monoclinic MgCdZn2O4 (Pm), 1/1 superlattice by mBJ → hole effective mass (harmonic mean over directions) 1.222 mₑ
orthorhombic ScInGaN3 (Imm2) by WC → hole effective mass (harmonic mean over directions) 0.469 mₑ
monoclinic CaBrCl (P2/m), 1/1 superlattice by DFT-LDA (remark: doubtful) → hole effective mass (harmonic mean over directions) 1.225 mₑ
tetragonal ordered ZnTe0.5S0.5 (P-4m2) by GGA-PBE → hole effective mass (harmonic mean over directions) 0.230 mₑ
monoclinic LiAsSe2 (Cm) by AM05 → hole effective mass (harmonic mean over directions) 0.256 mₑ
2H-WSe2 by PBE+D3(BJ) → hole effective mass (harmonic mean over directions) 0.830 mₑ [experiment: WSe2 (monolayer, P63/mmc): hole mass = 0.45 m_e (monolayer, temperature dependence of Shubnikov-de Haas oscillation amplitude)]
W2S3Se (P3m1) by DFT-LDA → hole effective mass (harmonic mean over directions) 0.686 mₑ
orthorhombic KLaTi2O6 (Pmm2) by GGA-PBEsol (remark: doubtful) → hole effective mass (harmonic mean over directions) 1.186 mₑ
orthorhombic ordered Sn0.5Si0.5O2 (Pmn21) by r2SCAN meta-GGA → hole effective mass (harmonic mean over directions) 1.603 mₑ
monoclinic InAlO3 (Cm) by GGA-PBEsol (remark: doubtful) → hole effective mass (harmonic mean over directions) 3.864 mₑ
rhombohedral Ba2CuO2Br (R-3m) by DFT-LDA (remark: doubtful) → hole effective mass (harmonic mean over directions) 4.286 mₑ
tausonite (SrTiO3) by r2SCAN meta-GGA (remark: doubtful) → hole effective mass (harmonic mean over directions) 1.157 mₑ
trigonal CdHgZn2S2Se2 (P3m1), 2/2 superlattice by DFT-LDA → hole effective mass (harmonic mean over directions) 0.191 mₑ
orthorhombic AsSI (Pnma) by GLLB-SC (remark: doubtful) → hole effective mass (harmonic mean over directions) 0.543 mₑ
cubic ScAlO3 (Pm-3m) by r2SCAN meta-GGA → hole effective mass (harmonic mean over directions) 0.657 mₑ
wurtzite GaAs (P63mc) by GGA-PBEsol → hole effective mass (harmonic mean over directions) 0.080 mₑ [experiment: GaAs (zincblende, F-43m): hole mass = 0.48 m_e (298 K)]
bulk Janus 3R-MoSSe by DFT-LDA → hole effective mass (harmonic mean over directions) 0.786 mₑ, Hill shear modulus 41.98 GPa, isotropic Young's modulus in the Voigt–Reuss–Hill (VRH) scheme 102.7 GPa, elastic stiffness coefficient c11 222.2 GPa, elastic stiffness coefficient c12 56.13 GPa, elastic stiffness coefficient c13 19.83 GPa
orthorhombic Si2N2O (Cmc21) by GGA-PBEsol → hole effective mass (harmonic mean over directions) 2.342 mₑ
monoclinic ordered WSe0.25Te1.75 (Pm) by GGA-PBE (remark: doubtful) → hole effective mass (harmonic mean over directions) 0.506 mₑ
cubic RbSnBr3 (Pm-3m) by GGA-PBE → hole effective mass (harmonic mean over directions) 0.057 mₑ
monoclinic SbAsS2I2 (P21/m), 2/2 superlattice by DFT-LDA → hole effective mass (harmonic mean over directions) 0.529 mₑ
ZrHfO4 (Cmmm) by mBJ → hole effective mass (harmonic mean over directions) 2.250 mₑ
monoclinic K4Cl2IBr (P2/m), 1/1 superlattice by DFT-LDA (remark: doubtful) → hole effective mass (harmonic mean over directions) 1.186 mₑ
CdMgZn2Se4 (P-42m) by vdW-DF → hole effective mass (harmonic mean over directions) 0.309 mₑ